{"compound": "CaSnO3", "space_group": "R-3", "measured": "band gap = 4.4 eV (powder, optical absorption)", "method": "DD-RSH-CAM", "calculated DD-RSH-CAM band gap [eV]": 6.32}
{"compound": "wurtzite zinc(II) oxide", "space_group": "No. 186", "measured": "band gap = 3.37 eV (300 K)", "method": "DD-RSH-CAM", "calculated DD-RSH-CAM band gap [eV]": 3.94}
{"compound": "ordered CsAgTe0.5S0.5", "space_group": "No. 51", "method": "DD-RSH-CAM", "calculated DD-RSH-CAM band gap [eV]": 2.32}